DFT results

Task: estimate the DFT-PBEsol result for Ga5AlN6 [P3m1, No. 156].
Answer: volume 11.2 Å³/atom

Task: estimate the CHGNet 0.3.0 (machine-learned potential) result for ordered Si0.125Ge0.875 [Pmm2, No. 25].
Answer: volume 23.4 Å³/atom

Q: What does DFT (LDA) give for PbSiC2 [P3m1, No. 156] (P3m1 ordering, 12% unlike pairs)?
A: The volume is 13.4 Å³/atom.

Task: estimate the DFT-PBEsol result for ordered ZnSi0.5Ge0.5N2 [Pc, No. 7] (+2% (001) biaxial strain).
Answer: volume 11.1 Å³/atom

Task: estimate the GFN1-xTB (tight binding) result for CoNi4Si10 [R-3m] (-1% uniaxial strain along [0001]).
Answer: volume 14.6 Å³/atom

Q: What does DFT-PBEsol give for ordered Sn0.25Ge0.25Si0.5O2 [C2, No. 5] ([100] axis strained uniaxially by +0.8%)?
A: The volume is 15.4 Å³/atom.

Task: estimate the MEAM (force field) result for Co5Cu [P-3m1, No. 164] (-1.6% (0001) biaxial strain).
Answer: volume 11.0 Å³/atom

Task: estimate the rev-vdW-DF2 result for WC-type NbN (+2.25% (0001) biaxial strain).
Answer: volume 11.3 Å³/atom
Experimentally, unstrained NbN (P-6m2) has a volume of 10.44 Å³/atom (diffraction).

Task: estimate the GFN1-xTB (tight binding) result for ZrMo3S8 [Pmm2, No. 25] (+1.2% (010) biaxial strain) (remark: doubtful: it relaxed to a cell whose proportions differ from the given one's by over 8%).
Answer: volume 19.0 Å³/atom

Task: estimate the rev-vdW-DF2 result for CrSBr [Pmmn, No. 59] (ferromagnetic).
Answer: volume 22.0 Å³/atom

Q: What does MACE-MPA-0 (machine-learned potential) give for Ba4InNbO8 [C2/m, No. 12] (+2% (100) biaxial strain)?
A: The volume is 17.7 Å³/atom.

Task: estimate the DFT-PBEsol result for CuCoSeTe [R3m].
Answer: volume 16.8 Å³/atom

Task: estimate the PET-OMAD-S (machine-learned potential) result for wurtzite MgO [P63mc, No. 186].
Answer: volume 11.9 Å³/atom
When MgO (Fm-3m) is measured, the volume is 9.34 Å³/atom (296 K, diffraction).

Q: What does DFT (LDA) give for ordered Sn0.5Ge0.5O [Cm, No. 8]?
A: The volume is 15.5 Å³/atom.

Q: What does PET-MAD-S 1.6 (machine-learned potential) give for InGaNAs [R3m]?
A: The volume is 19.0 Å³/atom.

Q: What does PET-OMat-S (machine-learned potential) give for Pt3CoGeSi3 [Pm, No. 6] (external pressure of 16 GPa)?
A: The volume is 13.7 Å³/atom.

Q: What does GFN1-xTB (tight binding) give for Pb7SeTe6 [C2/m, No. 12]?
A: The volume is 29.4 Å³/atom.

Q: What does MACE-MPA-0+D3(BJ) (machine-learned potential) give for Al3P2As [P3m1, No. 156] ([0001] axis strained uniaxially by -2.4%)?
A: The volume is 20.7 Å³/atom.

Task: estimate the PET-OMat-S (machine-learned potential) result for ZnS [P63/mmc, No. 194].
Answer: volume 16.9 Å³/atom
Measurements on ZnS (16-layer polytype, P63mc) find a volume of 19.78 Å³/atom (diffraction).

Q: What does DFT-PBEsol give for PdPb2 [I4/mcm, No. 140] (-0.5% (001) biaxial strain)?
A: The volume is 22.7 Å³/atom.
In experiments on unstrained PdPb2 (I4/mcm), the volume is 22.95 Å³/atom (diffraction).

Task: estimate the MACE-MPA-0 (machine-learned potential) result for W2CoAl5 [P4/mmm, No. 123].
Answer: volume 14.2 Å³/atom

Q: What does MACE-MPA-0 (machine-learned potential) give for Zr3CN2 [I4/mmm]?
A: The volume is 12.5 Å³/atom.

Q: What does DFT (LDA) give for rock-salt ZrC [Fm-3m] (+1.5% uniaxial strain along [001])?
A: The volume is 12.6 Å³/atom.
In experiments on unstrained ZrC (Fm-3m), the volume is 12.98 Å³/atom (298 K, diffraction).

Task: estimate the rev-vdW-DF2 result for B6N5P [Cm] (+1.6% biaxial strain in the (001) plane).
Answer: volume 10.8 Å³/atom